compound	symmetry	case	experiment	theory	remark	volume [Å³/atom]
γ-InSe	-	+1% uniaxial strain along [11-20]	-	PBE+D3(BJ)	-	29.4
tetragonal CaPb₂Ti₂	P4/nmm, no. 129	at 4 GPa	-	PET-OMAD-S (machine-learned potential)	-	23.7
monoclinic Al₂GaP₃	Cc, no. 9	-	-	PET-MAD-S 1.6+D3(BJ) (machine-learned potential)	-	20.1
monoclinic Ag₂Cu₃PdSn₂	Pm, no. 6	-	-	PET-OMat-S (machine-learned potential)	-	16.5
tetragonal O₃PbSn	P4mm, no. 99	-	O3PbSn (Fd-3m): volume = 15.39 Å³/atom (diffraction)	PBE	-	14.3
Mn3Zn2C	P4132	-	-	PBE	-	11.1
demicheleite-(Cl) (BiSCl)	Pnma	+1.5% uniaxial strain along [001]	unstrained BiSCl (Pnma): volume = 25.79 Å³/atom (diffraction)	PET-OMat-S+D3(BJ) (machine-learned potential)	-	25.4
trigonal Se₆SnTaZr	P3m1, no. 156	+0.5% uniaxial strain along [11-20]	-	r2SCAN+D3(BJ)	-	24.6
trigonal O₈Si₃Sn	P3m1, no. 156	-	-	rigid-ion Morse (force field)	-	19.6
In3Al2N5	R3m	-	-	r2SCAN	-	13.5
wolframite-type O₄ScTa	-	-	-	PBEsol	-	11.5
tetragonal AlGa₂P₄Sb	P4̄m2, no. 115	-	-	GFN1-xTB (tight binding)	-	23.4
ThMn12-type Be₁₂Ti	-	-	-	PBE	-	8.7
NbMoN2	Cm	+2% biaxial strain in the (001) plane	-	PBEsol	-	10.4
tetragonal Ba₂O₆RuTi	P4/mmm, no. 123	-	-	PBEsol	-	12.5
zinc blende AlN	-	+1.5% biaxial strain in the (111) plane	unstrained AlN (P63mc): volume = 10.43 Å³/atom (diffraction)	MEAM (force field)	-	10.6
cubic B₆Ca	Pm3̄m, no. 221	-	volume = 10.21 Å³/atom (diffraction)	PET-OMAD-S (machine-learned potential)	-	10.0
rhombohedral N₄Ti₃Zr	R3̄m, no. 166	+3% biaxial strain in the (0001) plane	-	GFN1-xTB (tight binding)	-	9.8
cubic FeMn₃	Pm3̄m, no. 221	-	-	r2SCAN	doubtful	10.3
tetragonal K₂O₇Zn₆	P4₂/mnm, no. 136	-1.5% biaxial strain in the (100) plane	unstrained K2O7Zn6 (P42nm): volume = 13.20 Å³/atom (diffraction)	r2SCAN	-	12.9
rhombohedral SeTeZn₂	R3m, no. 160	-	-	PBEsol	-	25.1
Cs2OsBr6	Fm-3m	-	-	MACE-MPA-0 (machine-learned potential)	-	37.4
AsTe	P63/mmc	started as NiAs type	-	r2SCAN	-	25.9
Ag	-	-	volume = 17.05 Å³/atom (293 K, diffraction)	SCAN	-	17.1
AgReO4	I41/a	-	volume = 14.18 Å³/atom (297 K, diffraction)	SevenNet-l3i5 (machine-learned potential)	-	15.1
Pb5HgSe5Te	P3m1	-	-	PBEsol	-	34.8
monoclinic S₂Se	C2, no. 5	-	-	PET-MAD-S 1.6+D3(BJ) (machine-learned potential)	doubtful: it relaxed to a cell whose proportions differ from the given one's by over 8%	26.1
NaMo6Se8	R-3	+3% biaxial strain in the (10-10) plane	unstrained NaMo6Se8 (R-3): volume = 20.66 Å³/atom (300 K, diffraction)	MACE-MPA-0 (machine-learned potential)	-	22.3
orthorhombic GeLi₂O₃	Cmc2₁, no. 36	+0.5% biaxial strain in the (010) plane	unstrained GeLi2O3 (Cmc21): volume = 10.66 Å³/atom (diffraction)	rigid-ion Morse (force field)	-	11.1
monoclinic PtTe₄W	P2/m, no. 10	-	-	r2SCAN+rVV10	-	26.3
orthorhombic Cu₃Ni₃Sn₂	Pmm2, no. 25	-0.5% uniaxial strain along [001]	-	MACE-MPA-0 (machine-learned potential)	-	13.6
CdHg5Se6	Pm	-	-	Stillinger-Weber (force field)	-	28.1